{"compound": "(010)-oriented double perovskite MgLa₂TiO₆ surface", "system": "film thickness 5.7 Å", "method": "LDA", "ionization potential [eV]": 5.47}
{"compound": "Ga6Te2SSe3", "system": "sheet", "method": "r2SCAN", "remark": "doubtful: the cell and its end members may not have kept one structure", "energy of mixing from Ga2TeSe and Ga2SSe as such sheets [meV/atom]": -10.68}
{"compound": "Sn₃SSe₅", "space_group": "P3m1, #156", "system": "neutral Se vacancy (site 5 of 5), 36-atom host supercell, chemical potentials taken from the elemental phases", "method": "PBEsol+D3(BJ)", "remark": "doubtful: it includes the strain energy of another functional's geometry", "formation energy [eV]": 1.47}
{"compound": "Ba2ZrTiO6", "space_group": "Fm-3m", "system": "neutral Zr vacancy, 40-atom cell", "method": "LDA", "remark": "doubtful: the moment doesn't fit the electron count, so bands are partly filled on this k-mesh", "computed widest gap near the Fermi level [eV]": 2.249, "computed gap between filled and empty levels [eV]": 0.000, "expt.": "undoped Ba2ZrTiO6 (alloy, Pm-3m): band gap 3.3 eV (diffuse reflectance)"}
{"compound": "In₃GaAlSb₅", "space_group": "R3m, #160", "system": "neutral In vacancy (site 1 of 3), 40-atom host supercell, chemical potentials taken from the elemental phases", "method": "PBEsol", "formation energy [eV]": 1.77}
{"compound": "Ag₄In₇Bi", "space_group": "Amm2, #38", "system": "Cd atom occupying an In lattice site (site 2 of 5), 14.3% Cd doping", "method": "optB88-vdW", "remark": "doubtful", "density of states within about 0.4 eV of the Fermi level [states/eV per atom]": 0.355}
{"compound": "LaPt₅", "space_group": "P6/mmm, #191", "method": "optB88-vdW", "formation energy [eV per atom]": -0.79}
{"compound": "CuCr₂Se₄", "space_group": "I4₁/amd, #141", "system": "Fe atom occupying a Cu lattice site, substitution level 1/4", "method": "PBE", "lattice constant a [Å]": 7.381, "lattice constant c [Å]": 10.44, "mean distance from the doped site to its 4 nearest neighbours [Å]": 2.391, "change in volume per atom [%]": 0.942}
{"compound": "monoclinic hafnium oxide", "method": "PBEsol", "lattice constant a [Å]": 5.077, "lattice constant b [Å]": 5.160, "lattice constant c [Å]": 5.244, "expt.": "a = 5.116, b = 5.172, c = 5.295 Å (on the paper's own axes)"}
{"compound": "(100)-oriented ordered PbS₀.₈Se₀.₂ surface", "space_group": "Immm, #71", "system": "film thickness 8.6 Å", "method": "AM05", "ionization potential [eV]": 4.62}
{"compound": "Hf₂ZrTiN₄Br₄", "space_group": "Fmm2, #42", "system": "two-dimensional (2D) nanosheet, layer count 2", "method": "PBE+D3(BJ)", "remark": "doubtful", "ionization potential [eV]": 6.38}
{"compound": "Cu2Sb-type manganese aluminum germanide", "space_group": "P4/nmm, #129", "method": "PET-OMat-S (machine-learned potential)", "volume [Å³ per atom]": 14.9, "expt.": "volume 15.15 Å³/atom (diffraction)"}
{"compound": "(010)-oriented ordered Mg₀.₆Zn₀.₄O surface", "space_group": "Immm, #71", "system": "film thickness 8.5 Å", "method": "HSE06@PBE", "computed smallest direct gap [eV]": 4.202}
{"compound": "SnPtTe₄", "space_group": "P2/m, #10", "system": "neutral Te vacancy (next to 1 Pt and 2 Sn), supercell size: 24 atoms", "method": "PBEsol", "mean outward shift of the defect site's first shell of neighbours [Å]": 0.031, "largest shift of a host atom [Å]": 0.349}
{"compound": "GaSe", "system": "sheet", "method": "HSE06@PBE", "ionization potential [eV]": 6.15}
{"compound": "HfZr₂S₆", "space_group": "P3̄m1, #164", "system": "Ti atom occupying a Hf lattice site, substitution level 1/4", "method": "PBEsol", "remark": "doubtful: it includes the strain energy of another functional's geometry", "substitution energy [eV]": 0.93}
{"compound": "ordered Ta₀.₅Nb₀.₅C", "space_group": "P3, #143", "method": "r2SCAN", "lattice constant a [Å]": 5.306, "lattice constant c [Å]": 6.001}
{"compound": "1T-PtSe2", "space_group": "P-3m1", "method": "r²SCAN+rVV10", "density of states within about 0.2 eV of the Fermi level [states/eV per atom]": 0.198, "mean Fermi velocity [10⁵ m/s]": 4.578}
{"compound": "LaYO₂I₂", "space_group": "Imma, #74", "method": "PBE+D3(BJ)", "volume [Å³ per atom]": 24.7}
{"compound": "HfTiNb2O8", "space_group": "Cm", "method": "PBE", "volume [Å³ per atom]": 12.8}
{"compound": "titanium orthosilicate (TiSiO₄)", "space_group": "I4₁md, #109", "method": "PBE", "lowest optical phonon at the zone centre (negative if imaginary) [cm⁻¹]": -108.7}
{"compound": "(112̄0)-oriented wurtzite beryllium selenide surface", "space_group": "P6₃mc, #186", "system": "film thickness 14.6 Å", "method": "PBE", "ionization potential [eV]": 5.93}
{"compound": "TaNbN", "space_group": "P3m1, #156", "method": "PBEsol", "lattice constant a [Å]": 3.100, "lattice constant c [Å]": 4.799, "density [g/cm³]": 11.96, "mean distance to the nearest neighbour [Å]": 2.152, "shortest distance between two atoms [Å]": 2.149}
{"compound": "BN", "space_group": "Fmm2", "system": "sheet, 1 layer", "method": "LDA", "electron affinity [eV]": 1.57, "expt.": "BN (cubic, F-43m): electron affinity -0.3 eV"}